Simulation summary

formula  space group  case  experiment  method  remark  result
Pt2Pd2GeSi3  Pm  -  -  DFT-PBEsol  -  density of states within about 0.2 eV of the Fermi level 0.268 states/eV per atom
orthorhombic C2 Si3  Imm2  -  -  PET-OMat-S (machine-learned potential)  doubtful: it relaxed to a cell whose proportions differ from the given one's by over 8%  volume 12.2 Å³ per atom
cubic Hf1 Rh3  Pm-3m  -2.4% biaxial strain parallel to (001)  unstrained Hf1 Rh3 (Pm-3m): volume = 14.96 Å³/atom (diffraction)  DFT (r2SCAN)  -  volume 14.7 Å³ per atom
tetragonal Cr1 In1 O4 Sr1  I4mm  -  -  CHGNet 0.3.0 (machine-learned potential)  not the ground state; without LO-TO splitting  highest zone-center phonon frequency 621 cm⁻¹
monoclinic indium orthoniobate  -  +3.6% shear deformation between [001] and [010]  -  HSE06@PBE  -  calculated band gap 4.93 eV
rhombohedral Cd2 F1 N1  R-3m  uniaxial strain ∥ [0001]: +0.5%  -  WC  -  density of states within about 0.2 eV of the Fermi level 0.166 states/eV per atom; mean Fermi velocity 2.334 10⁵ m/s
tetragonal Ca2 O6 Sb1 Ta1  I4/m  -  -  DFT-PBE  -  volume 14.0 Å³ per atom
rhombohedral Au3 S1 Se3 V1  R3m  -  -  SevenNet-l3i5 (machine-learned potential)  without LO-TO splitting  highest zone-center phonon frequency 378 cm⁻¹
aluminium nitride  -  -  bulk modulus = 208 GPa (wurtzite, powder, high-pressure XRD)  revPBE+D3(BJ)  -  bulk modulus 205 GPa
RbAu3NI  P3m1  -  -  PET-OMAD-S (machine-learned potential)  -  bulk modulus 20 GPa
dzharkenite (iron diselenide)  -  -  FeSe2 (Pnnm): volume = 16.52 Å³/atom (198 K, diffraction)  PBE+D3(BJ)  -  volume 15.5 Å³ per atom
monoclinic Cl1 H1 K6 S2  C2  -  -  DFT-PBE  doubtful  hole mass (harmonic mean over directions) 6.057 m_e
monoclinic In1 N5 Sc4  C2/m  uniaxial strain ∥ [001]: +1.6%  -  DFT-PBEsol  -  volume 11.6 Å³ per atom
orthorhombic Ba1 Ca1 O6 Zr2  Amm2  -  -  rigid-ion Morse (force field)  -  volume 14.4 Å³ per atom
tetragonal lead zirconate titanate 50/50  P4mm  +0.8% biaxial strain parallel to (001)  -  SevenNet-l3i5 (machine-learned potential)  -  volume 14.3 Å³ per atom
hexagonal In2 S1 Se1  P-6m2  -  -  PBE+D3(BJ)  -  density 5.065 g/cm³; mean distance to the nearest neighbour 2.597 Å; lattice constant a 3.957 Å; lattice constant c 16.47 Å; mean distance from the In site to its 4 nearest neighbours 2.647 Å
tetragonal I1 Li1 O4  I4₁/a  -  -  PBE0@PBE  -  calculated band gap 4.90 eV
tetragonal Ag2 Al3 Ni1  P4/mmm  -  -  WC  -  calculated band gap 0.00 eV
L21 LaAg₂In  -  +3% biaxial strain parallel to (110)  unstrained LaAg2In (Fm-3m): volume = 22.90 Å³/atom (diffraction)  vdW-DF-C09  -  volume 23.2 Å³ per atom
nickel  -  -0.75% biaxial strain parallel to (111)  -  MEAM (force field)  -  energy relative to the unstrained cell 1.630 meV/atom; mean in-plane stress, positive in tension -3.250 GPa
monoclinic Cr1 O4 Se1  C2/c  -  -  SevenNet-l3i5 (machine-learned potential)  -  volume 16.7 Å³ per atom
brucite-type H₂CoO₂  -  -1.5% biaxial strain in (0001), no Poisson relaxation  -  r2SCAN+rVV10  -  spin polarisation near the Fermi level -100 %; largest spin moment on one atom 2.702 μB; energy relative to the unstrained cell 2.353 meV/atom; mean in-plane stress, positive in tension -3.223 GPa
YAlN2  P4/mmm  -  -  DFT (r2SCAN)  -  bulk modulus 189 GPa
TiMo  Cmmm  -  -  DFT (r2SCAN)  doubtful: it includes the strain energy of another functional's geometry  energy relative to the Cmme structure -59.83 meV/atom
HfZrGeSnO8  I-4  -  -  SevenNet-0 (machine-learned potential)  without LO-TO splitting  highest zone-center phonon frequency 703 cm⁻¹
monoclinic As1 Nb1 P1 Ta1  Cm  uniaxial strain ∥ [010]: +1.5%  -  PET-OMAD-S (machine-learned potential)  -  volume 16.4 Å³ per atom
trigonal Al1 In1 N2  P3m1  -  Al0.5In0.5N (alloy, wurtzite, P63mc): optical gap = 2.56 eV (film, sputtered on sapphire, degenerate n-type 10^20-10^21 cm-3, Burstein-Moss shifted)  r2SCAN+rVV10  -  calculated band gap 1.05 eV
orthorhombic Bi1 Na1 O6 Zr2  Pmm2  -  -  DFT-PBEsol  -  formation energy -2.66 eV per atom
monoclinic Mo2 Se3 Te5 W2  Pm  uniaxial strain ∥ [010]: +1.5%  -  PBE+D3(BJ)  -  volume 22.7 Å³ per atom
trigonal Hg1 Mg3 S3 Se1  P3m1  -  -  WC  -  hole mass (harmonic mean over directions) 0.412 m_e
cubic Hg1 Li2 Mg1  Fm-3m  -  -  DFT (LDA)  -  formation energy -0.34 eV per atom
orthorhombic B2 F8 Li1 Na1  Amm2  +0.5% biaxial strain parallel to (010)  -  DFT-PBEsol  -  lattice constant a 6.622 Å; lattice constant b 6.505 Å; lattice constant c 6.369 Å; density 2.464 g/cm³; mean distance to the nearest neighbour 1.534 Å; shortest distance from B to its first shell of neighbours 1.401 Å